Crystal	Space group	Case	Theory	Remark	Result	experiment
ZrPtS2Se2	-	sheet, +1.5% biaxial strain in its plane	GGA-PBEsol	-	calculated band gap 0.69 eV	-
tetragonal Cu2NF	No. 115	under biaxial strain of -0.8% in the (001) plane	GGA-PBEsol	-	density of states within about 0.2 eV of the Fermi level 0.326 states/eV per atom; mean Fermi velocity 3.522 10⁵ m/s	-
SnGeO4	I41md	+1.5% biaxial strain in the (001) plane	revPBE+D3	-	volume 11.6 Å³/atom	-
rhombohedral PdIr	No. 166	under biaxial strain of +2.4% in the (0001) plane	GGA-PBEsol	doubtful: the average over energy may be far from the value at the Fermi level itself, and can even change the other way	density of states within about 0.2 eV of the Fermi level 1.206 states/eV per atom	-
tetragonal NbNi3	No. 139	6 GPa	PET-OMat-S (machine-learned potential)	-	volume 12.1 Å³/atom	NbNi3 (I4/mmm) at ambient pressure: volume 12.14 Å³/atom (diffraction)
spinel CdCr2O4	Fd-3m	-	GGA-PBEsol	-	density 5.912 g/cm³; mean distance to the nearest neighbour 2.014 Å; lattice constant a 8.573 Å; mean distance from the O site to its 4 nearest neighbours 2.030 Å	density 5.79 g/cm³ (cubic, 290 K), a = 8.596 Å (spinel)
Al7P4As2Sb	Cm	-	PBE0	-	calculated band gap 2.05 eV	-
rhombohedral NbMo3	No. 166	-	PET-OMAD-S (machine-learned potential)	-	lowest optical phonon at the zone centre (negative if imaginary) 161.8 cm⁻¹	-
δ′-niobium mononitride	-	(0001) in-plane biaxial strain of +2.4%, no out-of-plane cell relaxation	LDA	-	density of states within about 0.2 eV of the Fermi level 0.241 states/eV per atom; mean Fermi velocity 4.598 10⁵ m/s	-
tetragonal silicon dioxide	No. 122	-	LDA	-	lowest optical phonon at the zone centre (negative if imaginary) 134.9 cm⁻¹	-
tetragonal RbSr3AsSe2	No. 123	under biaxial strain of -2% in the (001) plane	revPBE	-	calculated band gap 0.00 eV	-
spinel tricobalt tetroxide	-	under biaxial strain of -4.5% in the (001) plane	GGA-PBE	doubtful: the gap is so narrow that the bands may be crossed or inverted	calculated smallest direct gap 0.171 eV	-